Computed values

Fe$_{6}$CoPt [P4/mmm, No. 123], -1% [110] uniaxial strain by revPBE => magnetization M 2.28 μB per atom
PbCdTe$_{2}$ [R-3m, No. 166], (0001) biaxial strain, ε = -1.5% by PBE => DOS within ~0.2 eV of E$_{F}$ 0.123 states/eV per atom
Sn$_{3}$Ge$_{5}$S$_{4}$Se$_{4}$, sheet, +2% in-plane biaxial strain by GLLB-SC => average electron effective mass 0.22 m₀
MgMnSiO$_{4}$ (magnesium manganese silicate) [Pnma, No. 62] by PBE+U => mean atomic volume 11.4 Å^3/atom
Ga$_{2}$AlP$_{3}$ [P3m1, No. 156], +2.4% axial strain along [1-100] at fixed cross-section by PBE => strain energy 5.687 meV atom⁻¹, uniaxial stress (tension positive) 3.525 GPa
Cu3Se2 [P-421m], +2% biaxial strain in the (001) plane by PBE => mean atomic volume 18.1 Å^3/atom [measured: unstrained Cu3Se2 (P-421m): volume 17.54 Å³/atom (diffraction)]
hexagonal YNbSe$_{2}$Te$_{2}$ [P$\bar{6}$m2], on the lattice of InNbSe2Te2 by SCAN => DOS within ~0.2 eV of E$_{F}$ 1.024 states/eV per atom
K$_{2}$Cr$_{9}$O$_{19}$ [C2/m, No. 12] by r2SCAN => highest spin moment of any atom 2.380 Bohr magnetons
InGaO3 [Cm], +2% uniaxial strain along [001] by PBEsol => strain energy 1.888 meV atom⁻¹, uniaxial stress (tension positive) 2.665 GPa
AlB2-type niobium diboride [P6/mmm, No. 191] by PBEsol => min. optical phonon freq. at Γ (imag. as negative) 435.2 cm^-1
Fe$_{2}$PtMn$_{9}$ [P4/mmm, No. 123] by LDA => unit-cell edge length a 3.479 Å, c-axis lattice parameter 10.32 Å, volumetric mass density 10.65 g/cm^3, average distance from each atom to its closest neighbor 2.405 Å, shortest Fe–neighbor distance in the first coordination shell 2.386 Å, maximum distance from Fe to its first-shell neighbors 2.460 Å
In$_{3}$P$_{2}$As [P3m1, No. 156] by LDA (remark: doubtful: the gap is so narrow that the bands may be crossed or inverted) => computed minimum direct energy gap 0.127 eV